Simulation summary

r²SCAN+D3(BJ) run on C₈H₁₀N₂O₃ [Cc] finished: theoretical smallest direct gap = 2.860 eV
evGW@r²SCAN run on Y2SeO6 [I-42m], on the lattice of Y2SO6 finished: theoretical smallest direct gap = 7.764 eV
hybrid DFT (HSE06) run on NaPbLaBr₆ [P3] finished: theoretical smallest direct gap = 4.612 eV
GLLB-SC run on BaScSiF [P4/nmm] finished: theoretical smallest direct gap = 1.640 eV
LAK run on CsRbV2N4 [F-43m], -1.2% biaxial strain in the (001) plane finished: theoretical smallest direct gap = 0.953 eV
MS2 run on Y4Hf3Zr3O18 [Cm], at 7.5 GPa finished: theoretical smallest direct gap = 3.216 eV
r²SCAN0 run on AuSb₃O₆ [P2/m] finished: theoretical smallest direct gap = 2.507 eV
r²SCAN+D4 run on C₄H₅N₃O₅ [P1̄], +1.5% (001) biaxial strain, out-of-plane dimension fixed finished: theoretical smallest direct gap = 2.976 eV
HSE06+D3 run on gamma-glycine (C₂H₅NO₂) [P3₁], under 2 GPa pressure finished: theoretical smallest direct gap = 6.945 eV, hole mass (harmonic mean over directions) = 4.173 m_e [measured: C2H5NO2 (P31) at ambient pressure: optical gap 4.86 eV (UV-vis transmission)]
HSE06+D3(BJ) run on SnPt₂S₂Se₄ [P3m1] (remark: doubtful) finished: theoretical smallest direct gap = 1.446 eV
hybrid DFT (HSE06) run on SnGa₄S₇ [Pc], +2% (001) biaxial strain, out-of-plane dimension fixed finished: theoretical smallest direct gap = 3.205 eV [measured: unstrained SnGa4S7 (Pc): band gap 3.1 eV]
HISS run on LaCu₂BiO₂Se₂ [P4mm] finished: theoretical smallest direct gap = 1.584 eV
GLLB-SC run on MgGa₂HfO₆ [R3], uniaxial strain ∥ [0001]: -1.5% finished: theoretical smallest direct gap = 6.342 eV
DFT (PBEsol) run on Ba₃GeO [Pnma] finished: theoretical smallest direct gap = 0.228 eV [measured: optical gap 0.58 eV (at an unstated temperature, by diffuse reflectance, on a polycrystal)]
hybrid DFT (HSE06) run on Ba₂HfZrF₁₂ [C222], +1.5% (100) biaxial strain, out-of-plane dimension fixed finished: theoretical smallest direct gap = 8.751 eV, mean in-plane stress, positive in tension = 2.708 GPa
hybrid DFT (HSE06) run on ScB3N4 [Amm2] finished: theoretical smallest direct gap = 3.725 eV
DFT (PBEsol) run on CsMg₄Bi₃ [P4/mmm] finished: theoretical smallest direct gap = 0.709 eV
DFT (PBEsol) run on InGa₂AlAs₄ [Pm], uniaxial strain ∥ [100]: +0.75% finished: theoretical smallest direct gap = 0.146 eV
MVS run on RaCaScBiO₆ [F4̄3m] finished: theoretical smallest direct gap = 3.343 eV
DFT (LDA) run on Rb₄ZrTiAs₄ [I222] finished: theoretical smallest direct gap = 0.363 eV
SCAN+rVV10 run on SnGaSiN₃ [Cc] finished: theoretical smallest direct gap = 2.425 eV
DD-r²SCANH run on RbAgPtF₆ [P312] finished: theoretical smallest direct gap = 6.699 eV
HSE06@PBE run on W2Mo2SSe7 [P3m1] finished: theoretical smallest direct gap = 1.202 eV
r²SCAN+rVV10 run on AlGaS2Te [Pmm2] finished: theoretical smallest direct gap = 2.745 eV